{"compound": "ScIn2GaN4", "space_group": "P3m1, No. 156", "method": "GW (G0W0 from PBEsol)", "computed energy gap [eV]": 1.28}
{"compound": "wurtzite cadmium(II) selenide", "space_group": "P6_3mc, No. 186", "lab value": "band gap = 1.74 eV (hexagonal)", "method": "PBE0", "computed energy gap [eV]": 2.00}
{"compound": "Cr7MoN8", "space_group": "Cm, No. 8", "system": "+0.75% biaxial strain in the (001) plane", "method": "GGA-PBE", "remark": "doubtful", "cell volume per atom [Å³/atom]": 8.5}
{"compound": "In3GaPSb3", "space_group": "Pmm2", "system": "+2.25% biaxial strain in the (001) plane, other dimensions held", "method": "GGA-PBEsol", "average nearest-neighbor distance [angstrom]": 2.714, "shortest P–neighbor distance in the first coordination shell [angstrom]": 2.648, "maximum first-shell P–neighbour separation r_max [angstrom]": 2.648}
{"compound": "FeCoAgPb", "space_group": "F-43m", "system": "at 3 GPa", "method": "GGA-PBEsol", "average electron speed at the Fermi level [10⁵ m/s]": 3.151, "maximum spin magnetic moment on a single atom [μB]": 2.846}
{"compound": "HfTaC2", "space_group": "P4/mmm, No. 123", "method": "LAK", "cell volume per atom [Å³/atom]": 11.9}
{"compound": "Na2MoO4 (disodium molybdate)", "space_group": "Cmcm, No. 63", "lab value": "Na2MoO4 (Fd-3m): volume = 13.50 Å³/atom (298 K, diffraction)", "method": "PET-OMat-S (machine-learned potential)", "cell volume per atom [Å³/atom]": 15.6}
{"compound": "Tl2Ba2CuO6 (TBCCO-2201)", "space_group": "I4/mmm, No. 139", "system": "-1.5% uniaxial strain along [001], other dimensions held", "method": "GGA-PBEsol", "average nearest-neighbor distance [angstrom]": 2.112, "shortest Cu–neighbor distance in the first coordination shell [angstrom]": 1.915, "maximum first-shell Cu–neighbour separation r_max [angstrom]": 1.915}
{"compound": "AgCuSn2", "space_group": "P-6m2, No. 187", "method": "PET-OMat-S (machine-learned potential)", "lowest zone-center optical phonon frequency (negative if imaginary) [cm^-1]": 49.41}
{"compound": "In2Te5 (diindium pentatelluride)", "space_group": "I4/m, No. 87", "method": "DFT-LDA", "lowest zone-center optical phonon frequency (negative if imaginary) [cm^-1]": 41.32}
{"compound": "ZrMo2IrSi4", "space_group": "Pm, No. 6", "method": "GGA-PBEsol", "mean density of states in a window of roughly ±0.2 eV centred on EF [states/eV per atom]": 0.676, "spin polarization near EF [%]": -3.04, "maximum spin magnetic moment on a single atom [μB]": 0.371}
{"compound": "CdZn3SSe3", "space_group": "R3m, No. 160", "system": "+2% uniaxial strain along [1-100]", "method": "DFT-LDA", "effective mass of electrons [m_0]": 0.09}
{"compound": "CaPbTi2O6", "space_group": "P4mm", "system": "-1.2% uniaxial strain along [110]", "method": "GGA-PBEsol", "a [angstrom]": 3.828, "c lattice constant [angstrom]": 8.229, "density ρ [g/cc]": 6.047, "average nearest-neighbor distance [angstrom]": 1.987, "shortest Pb–neighbor distance in the first coordination shell [angstrom]": 2.545, "maximum first-shell Pb–neighbour separation r_max [angstrom]": 2.754}
{"compound": "Au4V2O7", "space_group": "P-3m1, No. 164", "method": "GGA-PBE", "lowest zone-center optical phonon frequency (negative if imaginary) [cm^-1]": -253.5}
{"compound": "Co3PtNi3", "space_group": "R3m, No. 160", "method": "PET-OMat-S (machine-learned potential)", "elastic stiffness c44 [GPa]": 76.86, "Poisson's ratio (Voigt–Reuss–Hill average)": 0.299, "longitudinal wave speed cL in a polycrystal [km/s]": 5.509, "isotropic aggregate VS [km/s]": 2.948, "Debye temperature (elastic) [K]": 431.1}
{"compound": "SnSi3", "space_group": "P3m1, No. 156", "system": "+2.4% uniaxial strain along [1-100]", "method": "DFT-LDA", "elastic strain energy [meV/atom]": 5.193, "uniaxial stress (tension positive) [GPa]": 3.171}
{"compound": "AlB3N4", "space_group": "Imm2, No. 44", "system": "at 1.5 GPa", "method": "PBEsol+D3(BJ)", "remark": "doubtful", "direction-averaged hole mass mh (harmonic mean) [m_0]": 1.116}
{"compound": "Ta2TiCN2", "space_group": "Pm, No. 6", "method": "GGA-PBEsol", "formation energy [eV per atom]": -1.01}
{"compound": "Co (cobalt metal)", "space_group": "Fm-3m, No. 225", "lab value": "volume = 11.17 Å³/atom (diffraction)", "method": "GGA-PBE", "cell volume per atom [Å³/atom]": 10.9}
{"compound": "FeNbO4 (ferric niobate)", "space_group": "I-4m2, No. 119", "method": "TPSS", "remark": "not the ground state", "net spin moment [Bohr magnetons per atom]": 0.83}
{"compound": "cubic CsPbBr3", "space_group": "Pm-3m", "system": "-2.4% uniaxial strain along [111], other dimensions held", "method": "GGA-PBE", "computed smallest direct gap [eV]": 1.392}
{"compound": "SnGeSSe", "system": "nanosheet, +2% biaxial strain in its plane", "method": "HSEsol", "computed smallest direct gap [eV]": 1.698}
{"compound": "As3N5", "space_group": "Imm2, No. 44", "system": "+1.2% biaxial strain in the (100) plane", "method": "DFT-LDA", "computed energy gap [eV]": 1.11}
{"compound": "P2TaNbO8", "space_group": "Pm", "method": "GGA-PBE", "remark": "doubtful", "direction-averaged hole mass mh (harmonic mean) [m_0]": 4.097}
{"compound": "CdZnS2", "space_group": "P3m1, No. 156", "method": "rSCAN", "remark": "doubtful: it includes the strain energy of another functional's geometry", "structural energy difference relative to the R3m form [meV/atom]": 0.42}
{"compound": "CsOs2O6", "space_group": "Fd-3m, No. 227", "system": "at 12 GPa", "method": "r²SCAN", "cell volume per atom [Å³/atom]": 13.5}
{"compound": "half-Heusler YAuSn", "method": "MACE-MPA-0 (machine-learned potential)", "Voigt–Reuss–Hill shear modulus [GPa]": 37.21, "VRH-averaged elastic modulus E [GPa]": 97.30, "elastic stiffness c11 [GPa]": 126.5, "elastic stiffness c12 [GPa]": 63.16, "elastic stiffness c44 [GPa]": 41.45, "Poisson's ratio (Voigt–Reuss–Hill average)": 0.308}
{"compound": "TiSiC2", "space_group": "R3m, No. 160", "system": "-0.8% uniaxial strain along [0001]", "method": "GGA-PBEsol", "cell volume per atom [Å³/atom]": 11.5}
{"compound": "Ca3BiTaO7", "space_group": "I4mm, No. 107", "method": "PET-MAD-S 1.6+D3(BJ) (machine-learned potential)", "cell volume per atom [Å³/atom]": 15.8}
{"compound": "MoFeNi2", "space_group": "Pmmm", "method": "GGA-PBEsol", "mean density of states in a window of roughly ±0.4 eV centred on EF [states/eV per atom]": 0.977, "maximum spin magnetic moment on a single atom [μB]": 2.255}
{"compound": "ZrSn2GeSi2N8", "space_group": "Pm, No. 6", "system": "-4.5% uniaxial strain along [001]", "method": "GGA-PBE", "maximum first-shell Ge–neighbour separation r_max [angstrom]": 1.903, "mean transverse strain ε_trans [%]": 1.246}
{"compound": "PtIr3Ge2Si2", "space_group": "Amm2", "system": "on the lattice of PtNi3Ge2Si2", "method": "GGA-PBEsol", "mean density of states in a window of roughly ±0.2 eV centred on EF [states/eV per atom]": 0.603}